We ran r2SCAN+SOC on As2CsCu3K2 [R-3m, No. 166] (pressurized to 4 GPa) and found that its mean atomic volume is 23 Å^3/atom. When SiGeO4 [Cm] is calculated with MACE-MPA-0+D3(BJ) (machine-learned potential), the mean atomic volume is 16 Å^3/atom. We ran BEEF-vdW on P2V [C2/m, No. 12] and found that its mean atomic volume is 14 Å^3/atom. When O4SiTi [P63mc, No. 186] is calculated with GAM, the mean atomic volume is 21 Å^3/atom. We ran HSE06 hybrid DFT on Ba4InGa5Si2 [Imm2] and found that its mean atomic volume is 29 Å^3/atom. We ran HSEsol on HfTi2Si6 [C222] and found that its mean atomic volume is 14 Å^3/atom. When CuAl5 [P-62m] is calculated with r2SCAN+rVV10, the mean atomic volume is 15 Å^3/atom. When O2Zr (P21/c) at ambient pressure is measured, the volume is 11.73 Å³/atom (298 K, diffraction). When monoclinic O2Zr [P21/c, No. 14] (pressurized to 5 GPa) is calculated with TM, the mean atomic volume is 11 Å^3/atom. We ran WC on VW [Pm-3m, No. 221] and found that its mean atomic volume is 14 Å^3/atom. When AlCu4InSc6 [I4/mmm, No. 139] is calculated with HISS, the mean atomic volume is 19 Å^3/atom. When Ca2RhAgN [P4/mmm] is calculated with r2SCAN meta-GGA, the mean atomic volume is 19 Å^3/atom. When Fr6H2BrCl3 [Cm] (-1.5% biaxial strain in the (100) plane) is calculated with DFT (PBEsol), the mean atomic volume is 40 Å^3/atom. We ran r2SCAN+D3(BJ)-ATM on Ba2Cd3O6Zn [C2, No. 5] and found that its mean atomic volume is 15 Å^3/atom. When IrPdTi6 [I4/mmm, No. 139] is calculated with MS-B86bl, the mean atomic volume is 16 Å^3/atom. When TiWC [P31m] is calculated with r2SCAN+SOC, the mean atomic volume is 12 Å^3/atom. When PdSc2Zn [Fm-3m, No. 225] is calculated with r2SCAN meta-GGA, the mean atomic volume is 18 Å^3/atom. When LaTaSi3 [P63/mmc] is calculated with r2SCAN meta-GGA, the mean atomic volume is 19 Å^3/atom. We ran HSE06 hybrid DFT on CuInS3Sr [Cmcm, No. 63] and found that its mean atomic volume is 21 Å^3/atom. We ran r2SCAN meta-GGA on La2Rh2Ag [P2/m] (+1.2% biaxial strain in the (001) plane) and found that its mean atomic volume is 24 Å^3/atom. In the lab, SnO2 (P42/mnm) at ambient pressure shows a volume of 11.91 Å³/atom (diffraction). We ran DFT-LDA on rutile SnO2 [P42/mnm] (at 4.5 GPa) and found that its mean atomic volume is 11 Å^3/atom. When Nb2Ni3Ti [P4/mmm, No. 123] is calculated with r2SCAN+rVV10, the mean atomic volume is 14 Å^3/atom. We ran DFT (PBEsol) on NiPt2W [I4/mmm, No. 139] and found that its mean atomic volume is 14 Å^3/atom. When SrYAl4 [F-43m] is calculated with PET-OMAD-S (machine-learned potential), the mean atomic volume is 21 Å^3/atom. We ran PET-OMat-S (machine-learned potential) on Al4As4CdSe [R3m, No. 160] and found that its mean atomic volume is 25 Å^3/atom.